First-principles data

LDA+U predicts that SrV2PdSe8 in No. 147 has an isotropic shear modulus μ (Hill approximation) of 15.32 GPa, an aggregate Young's modulus Y (VRH) of 41.56 GPa, a C11 of 65.10 GPa, a C12 of 39.50 GPa and a C13 of 39.43 GPa.
r2SCAN+rVV10 predicts that SnTi2S6 in No. 12 (fixed SnTi2Se6 cell) (remark: without LO-TO splitting) has a top zone-centre optical mode of 363 cm-1.
hybrid DFT (HSE06) predicts that FeAs2 in Pnnm (at 8 GPa) (remark: doubtful: the k-points may have missed a band edge, or a crossing of bands) has a calculated minimum direct band gap of 1.710 eV.
DFT-PBEsol predicts that ordered AlP0.2As0.6Sb0.2 in No. 160 has an aggregate shear-wave velocity VS of 3.227 km/s and an elastic Debye temperature θD of 373.2 K.
HSEsol gives OsAlO4 in P21/c (remark: doubtful) a volume per atom of 9.6 Å³ per atom.
hybrid DFT (HSE06) gives CrGaNb2O8 in No. 12 an ω_max(Γ) of the simulation cell of 936.3 cm-1 and a largest atomic spin magnetic moment of 2.586 μB.
DFT-PBEsol predicts that Cd2Mn3SSe4 in No. 160 (remark: not the ground state) has a volume per atom of 25.3 Å³ per atom.
HISS predicts that In3Te4 in No. 166 (+1% biaxial strain parallel to (0001), zero out-of-plane strain) has a calculated bandgap energy of 0.00 eV.
WC gives ordered RuTa0.5Nb0.5N2 in No. 156 a N(E) within ~0.2 eV of EF of 0.476 states/eV per atom.
PBE0 gives zinc-blende CdSe in No. 216 (uniaxial strain ∥ [110]: -1.5%) a minimum optical phonon frequency ω_min at the Γ point (imaginary modes negative) of 163.5 cm-1.
HSEsol predicts that TaNb2Ru in F-43m has a calculated bandgap energy of 0.00 eV.
Stillinger-Weber (force field) predicts that ordered Cd0.6Hg0.4S0.8Te0.2 in No. 44 (at p = 2 GPa) has a minimum optical phonon frequency ω_min at the Γ point (imaginary modes negative) of 44.55 cm-1.
PET-MAD-S 1.6 (machine-learned potential) gives ordered Ga0.2In0.8P0.4As0.6 in No. 44 a heat of formation of -0.38 eV per atom.
DFT (r2SCAN) gives La2Sc2Ge2N in I4/mmm a phonon-limited in-plane resistivity ρab at 300 K of 159.6 μΩ-cm, a c-axis resistivity due to electron-phonon scattering at 300 K of 202.9 μΩ-cm, an EPC constant λ of 0.582 and an electron mean free path at 300 K of 1.593 nm.
DFT (LDA) gives Ba4SbTe2Br in I4/mmm a calculated minimum direct band gap of 0.334 eV.
r2SCAN+D3(BJ)-ATM predicts that In5As2P3 in R3m has an electron band mass of 0.04 m0.
hybrid DFT (HSE06) gives Mg6TiO8 in No. 225 (uniaxial strain ∥ [001]: +0.75%) a calculated bandgap energy of 5.54 eV.
DFT (r2SCAN) predicts that CaMoO4 in No. 125 has a ρ of 4.327 g/cm^3, an average nearest-neighbor distance ⟨dNN⟩ of 1.894 Å, a length of lattice vector a of 5.572 Å, a unit cell dimension c of 4.945 Å and an average Ca-site bond length (6 nearest neighbors) of 2.452 Å. Measurements on CaMoO4 (tetragonal, I41/a) find a density of 4.35 g/cm³ (298 K).
revTPSS gives Ti2Ru3Ga in P4/mmm (remark: doubtful) a N(E) within ~0.2 eV of EF of 0.444 states/eV per atom.
DFT (r2SCAN) predicts that In4NP2As in No. 6 has a mean nearest-neighbour distance of In of 2.302 Å.
DD-RSH-CAM+SOC predicts that LaBrI2 in No. 11 has a calculated minimum direct band gap of 3.783 eV.
DFT (r2SCAN) predicts that MgTaN2 in No. 166 has a volume per atom of 10.4 Å³ per atom.
hybrid DFT (HSE06) gives MgPdZn2 in No. 123 a volume per atom of 15.3 Å³ per atom.
hybrid DFT (HSE06) gives SrMgPtGe2 in No. 119 a calculated bandgap energy of 0.00 eV.
PET-OMat-S (machine-learned potential) predicts that Sn7C3 in Imm2 has a volume per atom of 23.4 Å³ per atom.
r2SCANh predicts that LaThN2I in P21/m (at 2 GPa) has a calculated minimum direct band gap of 3.234 eV.
DFT (LDA) predicts that wurtzite GaP in No. 186 ((10-10) plane strained biaxially by +3.6%) has a volume per atom of 21.1 Å³ per atom. As measured, unstrained GaP (F-43m) has a volume of 20.24 Å³/atom (diffraction).
optB88-vdW gives 2H-WS2 (under +4.5% shear between [0001] and [1-100]) a calculated bandgap energy of 1.03 eV. Experiment gives WS2 (P63/mmc) a band gap of 1.3 eV (single crystal, p-type).
DFT-PBEsol gives TaNb2Ge6 in No. 21 a bulk elastic modulus of 161 GPa.
hybrid DFT (HSE06) gives SrCu5 in No. 216 a calculated bandgap energy of 0.00 eV.
DFT (r2SCAN) gives Mo6GaGe in Pm-3 a heat of formation of -0.18 eV per atom.
GFN1-xTB (tight binding) predicts that 4H-SiC in No. 186 ((0001) plane strained biaxially by -1.2%) has a volume per atom of 11.1 Å³ per atom. In experiments on unstrained SiC (R3m), the volume is 10.33 Å³/atom (diffraction).